half-Heusler YPtSb, (001) biaxial strain, ε = +1% by DFT (PBE) (remark: without LO-TO splitting) => highest optical phonon frequency at Γ 175 cm-1
Pb2ScTaO6 [P4/mmm] by DFT-LDA (remark: without LO-TO splitting) => highest optical phonon frequency at Γ 784 cm-1; vs expt.: Pb2ScTaO6 (Fm-3m): highest zone-centre phonon 830 cm⁻¹ (Raman scattering)
L12 MnZn3 [Pm-3m] by DFT (PBE) (remark: not the ground state; without LO-TO splitting) => highest optical phonon frequency at Γ 223 cm-1
Ba4Zr3SnO12 [P4/mmm], (001) biaxial strain, ε = +2% by MACE-MPA-0 (machine-learned potential) (remark: without LO-TO splitting) => highest optical phonon frequency at Γ 738 cm-1
WGeSi [I4mm] by DFT (PBEsol) (remark: without LO-TO splitting) => highest optical phonon frequency at Γ 375 cm-1
zinc blende GaSb, (001) biaxial strain, ε = -2% by DFT (PBEsol) (remark: without LO-TO splitting) => highest optical phonon frequency at Γ 231 cm-1; vs expt.: GaSb (F-43m): highest zone-centre phonon 226 cm⁻¹ (by Raman scattering, on a bulk sample)
Nb2TiVO8 [Pmmm] by MACE-MPA-0 (machine-learned potential) (remark: without LO-TO splitting) => highest optical phonon frequency at Γ 651 cm-1
TaNb5N6 [C2/m] by PET-MAD-S 1.6 (machine-learned potential) (remark: without LO-TO splitting) => highest optical phonon frequency at Γ 586 cm-1